Simulation summary

With DFT-PBE, we obtain for CsAuCuCl3 in Ama2 (-0.8% uniaxial strain along [100]) a lattice constant a of 5.886 Å, a unit-cell parameter b of 14.05 Å, a unit-cell parameter c of 9.239 Å, a ρ of 4.345 g cm⁻³, a ⟨dNN⟩ of 2.547 Å and a distance from copper to the closest atom in its first coordination shell of 2.264 Å. Calculations on CoCu in Cm with DFT-PBEsol yield a lattice constant a of 10.89 Å, a unit-cell parameter b of 2.474 Å, a unit-cell parameter c of 4.971 Å, a ρ of 9.358 g cm⁻³, a ⟨dNN⟩ of 2.418 Å and a conventional unit cell angle β of 103.2 deg. When CaPtGa (Pnma) is measured, a = 7.184, b = 4.429, c = 7.595 Å (diffraction, on the paper's own axes). Calculations on CaPtGa in Pnma (+1% uniaxial deformation along [100]) with DFT (r2SCAN) yield a lattice constant a of 7.164 Å, a unit-cell parameter b of 4.408 Å, a unit-cell parameter c of 7.552 Å, a ρ of 8.492 g cm⁻³, a ⟨dNN⟩ of 2.724 Å and a distance from platinum to the closest atom in its first coordination shell of 2.592 Å. Calculations on Ga₄SeS₃ in P3m1 with PBE+D3(BJ) yield a lattice constant a of 3.649 Å, a unit-cell parameter c of 15.58 Å, a ρ of 4.196 g cm⁻³, a ⟨dNN⟩ of 2.387 Å, a distance from selenium to the closest atom in its first coordination shell of 2.447 Å and a maximum first-shell bond length around selenium of 2.447 Å. With DFT-PBE, we obtain for Lu₂CoSn₄ in Cmcm a lattice constant a of 4.365 Å, a unit-cell parameter b of 34.02 Å and a unit-cell parameter c of 4.343 Å. Calculations on VCr3Si4 in R3 with DFT-PBEsol yield a lattice constant a of 6.461 Å, a unit-cell parameter c of 7.992 Å, a ρ of 5.504 g cm⁻³, a ⟨dNN⟩ of 2.308 Å, a distance from silicon to the closest atom in its first coordination shell of 2.285 Å and a maximum first-shell bond length around silicon of 2.867 Å. Calculations on PbSiGe₂ in P4̄m2 (P4̄m2-ordered) with DFT-PBEsol yield a lattice constant a of 4.146 Å, a unit-cell parameter c of 6.025 Å, a ρ of 6.103 g cm⁻³ and a ⟨dNN⟩ of 2.509 Å. With DFT-PBE, we obtain for V₁₀Ge₃Si₃ in Fmm2 a lattice constant a of 4.814 Å, a unit-cell parameter b of 13.38 Å and a unit-cell parameter c of 13.43 Å. With DFT-PBE, we obtain for AuScZn₂ in Fm3̄m a lattice constant a of 6.431 Å, a ρ of 9.309 g cm⁻³ and a ⟨dNN⟩ of 2.785 Å. Calculations on Al₂PAs in R3̄m (+1% biaxial strain parallel to (0001)) with DFT-PBE yield a lattice constant a of 3.672 Å, a unit-cell parameter c of 18.10 Å, a ρ of 3.766 g cm⁻³, a ⟨dNN⟩ of 2.579 Å, a distance from phosphorus to the closest atom in its first coordination shell of 2.554 Å and a maximum first-shell bond length around phosphorus of 2.554 Å. Calculations on WMoN₂ in P6₃/mmc (-1.5% biaxial strain parallel to (0001)) with DFT-PBE yield a lattice constant a of 2.812 Å, a unit-cell parameter c of 11.62 Å, a ρ of 12.85 g cm⁻³, a ⟨dNN⟩ of 2.166 Å, a distance from nitrogen to the closest atom in its first coordination shell of 2.153 Å and a maximum first-shell bond length around nitrogen of 2.204 Å. With DFT-PBE, we obtain for In₄AlP₅ in R3m a lattice constant a of 4.147 Å, a unit-cell parameter c of 50.85 Å, a ρ of 4.216 g cm⁻³, a ⟨dNN⟩ of 2.514 Å, a distance from phosphorus to the closest atom in its first coordination shell of 2.374 Å and a maximum first-shell bond length around phosphorus of 2.592 Å. Calculations on GaAlO₃ in P2₁ (+0.75% uniaxial deformation along [100]) with DFT-PBEsol yield a lattice constant a of 5.657 Å, a unit-cell parameter b of 5.004 Å, a unit-cell parameter c of 5.674 Å, a ρ of 3.447 g cm⁻³, a ⟨dNN⟩ of 1.747 Å and a distance from oxygen to the closest atom in its first coordination shell of 1.699 Å. In experiments on NbN (P63/mmc), a = 2.952, c = 11.25 Å (ε (NbN I), hexagonal, X-ray powder diffraction). In experiments on NbN (δ, cubic, Fm-3m), the density is 8.3 g/cm³. Calculations on hexagonal epsilon-niobium mononitride (initial space group P63/mmc, form 1) with DFT-PBE yield a lattice constant a of 3.008 Å, a unit-cell parameter c of 11.06 Å, a ρ of 8.191 g cm⁻³, a ⟨dNN⟩ of 2.207 Å and a closest interatomic contact involving niobium of 2.193 Å. Calculations on Co₄GeSi₃ in R3 with DFT (r2SCAN) yield a lattice constant a of 6.254 Å, a unit-cell parameter c of 7.713 Å, a ρ of 7.485 g cm⁻³, a ⟨dNN⟩ of 2.310 Å, a distance from cobalt to the closest atom in its first coordination shell of 2.299 Å and a maximum first-shell bond length around cobalt of 2.760 Å. Calculations on Mo3ReSe8 in Pmm2 with PBE+D3(BJ) yield a lattice constant a of 3.251 Å, a unit-cell parameter b of 12.73 Å, a unit-cell parameter c of 5.669 Å, a ρ of 7.826 g cm⁻³ and a ⟨dNN⟩ of 2.517 Å. With DFT-PBEsol, we obtain for In₃AlGa₂N₆ in P31m a lattice constant a of 5.781 Å, a unit-cell parameter c of 5.481 Å, a ρ of 6.227 g cm⁻³, a ⟨dNN⟩ of 1.969 Å, a distance from gallium to the closest atom in its first coordination shell of 1.924 Å and a maximum first-shell bond length around gallium of 2.032 Å. With rev-vdW-DF2, we obtain for Pd₂Se₃S in Pc (external pressure of 3 GPa) a lattice constant a of 6.114 Å, a unit-cell parameter b of 6.034 Å, a unit-cell parameter c of 6.139 Å, a ρ of 7.065 g cm⁻³, a ⟨dNN⟩ of 2.404 Å and a distance from sulfur to the closest atom in its first coordination shell of 2.285 Å. With DFT (LDA), we obtain for Re2MoO9 in P4/mmm (+1.5% biaxial strain in the (110) plane) a lattice constant a of 3.760 Å, a unit-cell parameter c of 11.44 Å, a ρ of 6.287 g cm⁻³, a ⟨dNN⟩ of 1.880 Å, a distance from molybdenum to the closest atom in its first coordination shell of 1.880 Å and a maximum first-shell bond length around molybdenum of 1.941 Å. With DFT-PBEsol, we obtain for HfSn₃O₈ in P2/m a lattice constant a of 4.791 Å, a unit-cell parameter b of 3.206 Å, a unit-cell parameter c of 9.578 Å, a ρ of 7.480 g cm⁻³, a ⟨dNN⟩ of 2.070 Å and a conventional unit cell angle β of 90.22 deg. Calculations on Li4CoCuIn2 in R3m (+0.75% biaxial strain in the (11-20) plane) with DFT-PBEsol yield a lattice constant a of 4.365 Å, a unit-cell parameter c of 21.66 Å, a ρ of 5.326 g cm⁻³, a ⟨dNN⟩ of 2.638 Å, a distance from indium to the closest atom in its first coordination shell of 2.615 Å and a maximum first-shell bond length around indium of 3.155 Å. Calculations on Mo₄S₇Se in Pm with PBE+D3(BJ) yield a lattice constant a of 5.477 Å, a unit-cell parameter b of 3.164 Å, a unit-cell parameter c of 12.17 Å, a ρ of 5.410 g cm⁻³, a ⟨dNN⟩ of 2.408 Å and a conventional unit cell angle β of 90.02 deg. With DFT (r2SCAN), we obtain for SiSn in R-3m a lattice constant a of 4.209 Å, a unit-cell parameter c of 21.21 Å, a ρ of 4.496 g cm⁻³ and a ⟨dNN⟩ of 2.555 Å. With DFT-PBEsol, we obtain for HfZrSnSiO₈ in Pmmm a lattice constant a of 3.092 Å, a unit-cell parameter b of 6.601 Å, a unit-cell parameter c of 6.702 Å, a ρ of 6.609 g cm⁻³, a ⟨dNN⟩ of 1.964 Å and a distance from zirconium to the closest atom in its first coordination shell of 2.039 Å. With DFT-PBEsol, we obtain for In3AlO6 in R3 (-3.6% biaxial strain in the (0001) plane) a lattice constant a of 5.141 Å, a unit-cell parameter c of 14.56 Å, a ρ of 6.990 g cm⁻³, a ⟨dNN⟩ of 1.964 Å, a distance from oxygen to the closest atom in its first coordination shell of 1.885 Å and a maximum first-shell bond length around oxygen of 2.259 Å. With DFT-PBEsol, we obtain for Al₂PBi in P3m1 (+2.4% biaxial strain parallel to (112̄0)) a lattice constant a of 4.219 Å, a unit-cell parameter c of 21.07 Å, a ρ of 4.602 g cm⁻³, a ⟨dNN⟩ of 2.506 Å, a distance from phosphorus to the closest atom in its first coordination shell of 2.395 Å and a maximum first-shell bond length around phosphorus of 2.543 Å. With DFT-PBE, we obtain for YMn₂O₄ in C2/c (-1% biaxial strain parallel to (001)) (remark: not the ground state) a lattice constant a of 8.820 Å, a unit-cell parameter b of 8.625 Å, a unit-cell parameter c of 6.381 Å, a ρ of 4.781 g cm⁻³, a ⟨dNN⟩ of 2.014 Å and a distance from yttrium to the closest atom in its first coordination shell of 2.224 Å. Calculations on CoCu₂Al₂ in R3m (-1% biaxial strain parallel to (0001)) with DFT-PBE yield a lattice constant a of 2.687 Å, a unit-cell parameter c of 31.14 Å, a ρ of 6.140 g cm⁻³, a ⟨dNN⟩ of 2.512 Å, a distance from cobalt to the closest atom in its first coordination shell of 2.439 Å and a maximum first-shell bond length around cobalt of 2.687 Å. With DFT-PBE, we obtain for CoNi₄Si₁₀ in I4/mmm (-0.5% biaxial strain parallel to (001)) a lattice constant a of 3.816 Å, a unit-cell parameter c of 27.25 Å, a ρ of 4.809 g cm⁻³, a ⟨dNN⟩ of 2.332 Å, a distance from silicon to the closest atom in its first coordination shell of 2.322 Å and a maximum first-shell bond length around silicon of 2.743 Å. Calculations on Fe₈Co₇Ni in P4/mmm with DFT-PBE yield a lattice constant a of 2.847 Å, a unit-cell parameter c of 22.64 Å, a ρ of 8.307 g cm⁻³, a ⟨dNN⟩ of 2.458 Å, a distance from cobalt to the closest atom in its first coordination shell of 2.446 Å and a maximum first-shell bond length around cobalt of 2.465 Å. Measurements on CaPd5 (P6/mmm) find a = 5.147, c = 4.224 Å (diffraction). With DFT-PBEsol, we obtain for CaPd5 in P6/mmm a lattice constant a of 5.257 Å, a unit-cell parameter c of 4.385 Å, a ρ of 9.052 g cm⁻³ and a ⟨dNN⟩ of 2.709 Å. With rVV10, we obtain for Ge₅C₇ in P3m1 (external pressure of 2 GPa) a lattice constant a of 2.965 Å, a unit-cell parameter c of 18.46 Å, a ρ of 5.285 g cm⁻³, a ⟨dNN⟩ of 1.819 Å, a distance from germanium to the closest atom in its first coordination shell of 1.908 Å and a maximum first-shell bond length around germanium of 2.565 Å.